Calculated properties

* PdAuSn₈ (space group #21): DFT (PBE) longest distance from Au to its first shell of neighbours 2.933 Å
* CsNbO₃ (space group #38): DFT (PBE) lowest optical phonon at the zone centre (negative if imaginary) 71.12 cm⁻¹, mean electronic relative permittivity 3.404, long-wavelength refractive index (mean over directions) 1.845
* InBPAs (space group #156), biaxial ε∥ = -0.8%, (101̄0) plane: PET-OMAD-S (machine-learned potential) energy relative to the unstrained cell 1.488 meV/atom, mean in-plane stress, positive in tension -1.516 GPa
* TaVO₅ (space group #31), biaxial ε∥ = +0.8%, (010) plane: DFT (PBE) energy relative to the unstrained cell 1.644 meV/atom, mean in-plane stress, positive in tension 2.423 GPa
* Sr2MnTeO6 (space group C2/m): DFT (PBEsol) largest spin moment on one atom 4.223 μB
* SnGe3O8 (space group Cmmm), -2.4% uniaxial strain along [010]: PET-OMat-S (machine-learned potential) energy relative to the unstrained cell 7.185 meV/atom, uniaxial stress, positive in tension -9.437 GPa
* Li12Au4SO11 (space group Amm2), +1.5% uniaxial strain along [010], other dimensions held: DFT (PBEsol) computed band gap 1.42 eV
* ZrCl₄ (space group #13), biaxial ε∥ = -3.6%, (001) plane: PBE+D3(BJ) (remark: without LO-TO splitting) highest zone-center phonon frequency 398 cm⁻¹
* GaN, (112̄0) biaxial strain, ε∥ = +2.4%, ε⊥ = 0: DFT (PBEsol) (remark: without LO-TO splitting) highest zone-center phonon frequency 632 cm⁻¹ [measured: unstrained GaN (P63mc): highest zone-centre phonon = 692 cm⁻¹ (300 K, inelastic x-ray scattering)]
* NaLiNb2Se6 (space group R32): revPBE density of states within about 0.2 eV of the Fermi level 0.210 states/eV per atom
* LiRh (space group P-6m2), -2% biaxial strain in the (0001) plane: r2SCAN meta-GGA mean Fermi velocity 4.943 10⁵ m/s, energy relative to the unstrained cell 15.81 meV/atom, mean in-plane stress, positive in tension -9.545 GPa
* MnB₂ (space group #191), biaxial ε∥ = +3%, (0001) plane: DFT (PBEsol) volume 7.7 Å³ per atom [measured: unstrained MnB2 (P6/mmm): volume = 7.93 Å³/atom (diffraction)]
* GaAl₂PAs₂ (space group #156), +1% uniaxial strain parallel to [0001]: DFT (PBE) energy relative to the unstrained cell 0.898 meV/atom, uniaxial stress, positive in tension 1.281 GPa
* AlBN2 (space group P3m1), +1% biaxial strain in the (0001) plane: DFT (PBEsol) hole mass (harmonic mean over directions) 0.815 m_e, energy relative to the unstrained cell 2.656 meV/atom, mean in-plane stress, positive in tension 5.321 GPa
* CsNaI2 (space group P-3m1): r2SCAN meta-GGA volume 44.8 Å³ per atom
* ZnHgSeTe (space group #160): DFT (PBEsol) elastic constant C44 16.39 GPa, Poisson's ratio (Hill average) 0.342, longitudinal speed of sound in a polycrystal 3.206 km/s, transverse speed of sound in a polycrystal 1.569 km/s, elastic Debye temperature 172.1 K